Simulation summary

compound	space group	system	theory	remark	result	experiment
ScIrNiGa	No. 186	-	PBEsol+DMFT	-	largest long-lived d-shell local moment in the paramagnetic state 0.064 μB; maximum equal-time d-shell moment 0.993 μB; quasiparticle mass enhancement 1.108	-
ZrPtS4	No. 2	-	GW (G0W0 from r²SCAN)	-	computed bandgap 2.09 eV	-
HfRhP	No. 62	(001)-plane biaxial strain: +1.5%	r2SCAN meta-GGA	-	cell volume per atom 15.2 Å³/atom	-
Cu4ZnCdAl2Te8	Amm2	-1% biaxial strain in the (001) plane	r2SCAN meta-GGA	-	maximum distance from Cd to its first-shell neighbors 2.787 Å; out-of-plane strain normal to (001) 1.314 %	-
α-NiMoO4	-	(100)-plane biaxial strain: +1.6%	DFT (PBEsol)	-	total magnetic moment per atom 0.33 μ_B/atom	-
Cd5MgS3Se3	P3m1	-	r2SCAN meta-GGA	-	cell volume per atom 26.7 Å³/atom	-
Sc4Co2NiZn	No. 166	+4.5% uniaxial strain parallel to [1-100]	MGGAC	-	density of states N(E) averaged over approximately EF ± 0.2 eV 0.647 states/eV per atom	-
Ba3InO	No. 221	-	MACE-MPA-0 (machine-learned potential)	-	cell volume per atom 33.9 Å³/atom	-
SnPtTe4	No. 12	-	HSE06 hybrid DFT	doubtful: it includes the strain energy of another functional's geometry	formation energy from the elements -0.33 eV atom⁻¹	-
In2S2Te	No. 71	using the Sc2S2Te cell parameters	DFT (PBEsol)	-	density of states N(E) averaged over approximately EF ± 0.2 eV 0.257 states/eV per atom	-
PbMgSSe	R-3m	-	DFT (PBEsol)	-	cell volume per atom 22.9 Å³/atom	-
Ba2ScSe4	No. 139	-	SevenNet-l3i5 (machine-learned potential)	-	stiffness matrix element C44 6.86 GPa; Poisson's ratio from the Hill-averaged bulk and shear moduli 0.361; longitudinal wave velocity of the polycrystalline aggregate 3.342 km/s; speed of sound (shear waves, polycrystal) 1.558 km/s; Debye temperature ΘD from the average sound velocity 164.7 K	-
BaHfAs2O8	No. 164	using the BaHfP2O8 cell parameters	DFT (PBEsol)	doubtful: two programs disagree under PBEsol	hole effective mass (harmonic mean over directions) 2.820 mₑ	-
LiCuSe	No. 194	-	PBE0-1/3	-	computed bandgap 2.81 eV	-
BiNbO4	C2/c	-	LAK	doubtful: this method may have relaxed the cell to another structure than the given one	median optical excitation energy 7.088 eV	-
ordered Hf0.75Zr0.25S0.5Se1.5	No. 156	using the Hf3TiS2Se6 cell parameters	r²SCAN+D3(BJ)	-	mean NN distance 2.613 Å; mean distance d_avg of the 6 nearest atoms from the Zr site 2.613 Å	-
MnFe3Co3Pt	No. 25	(010)-plane biaxial strain: +0.8%	BEEF-vdW	-	density of states N(E) averaged over approximately EF ± 0.2 eV 0.827 states/eV per atom; spin polarisation in the vicinity of the Fermi level -43.71 %; highest spin magnetic moment among all atomic sites 2.990 μB; E_strain 1.527 meV per atom; ⟨σ∥⟩ (tension positive) 2.595 GPa	-
Sr2ZnO3	P-3m1	on the lattice of Ca2ZnO3	sX-LDA	-	computed lowest direct band-gap energy E_dir 4.682 eV	-
V7Ru	No. 139	-	HSE06 hybrid DFT	-	cell volume per atom 12.9 Å³/atom	-
K2Au	No. 191	-	PET-OMAD-S (machine-learned potential)	-	G_Hill 4.92 GPa; Young's modulus E in the Hill approximation 12.98 GPa; stiffness matrix element C11 21.16 GPa; stiffness matrix element C12 18.28 GPa; stiffness matrix element C13 0.61 GPa; stiffness matrix element C33 27.71 GPa	-
Bi2Sb2Se3Te3	P2/m	-	r²SCAN+D4	doubtful: it includes the strain energy of another functional's geometry	formation energy from the elements -0.26 eV atom⁻¹	-
C2H18CdN2O12S2	No. 2	(001)-plane biaxial strain: +1.6%	PET-OMat-S+D3(BJ) (machine-learned potential)	-	cell volume per atom 9.2 Å³/atom	unstrained C2H18CdN2O12S2 (P-1): volume = 9.09 Å³/atom (293 K, diffraction)
LaLuO3	P3m1	-1.6% biaxial strain in the (11-20) plane	vdW-DF-C09	-	electron effective mass m* 1.11 mₑ	-
C18H10F2N2O4	No. 2	under an applied pressure of 3 GPa	r²SCAN+D3(BJ)	-	lowest optical phonon frequency at Γ (imaginary shown as negative) 74.44 cm^-1	-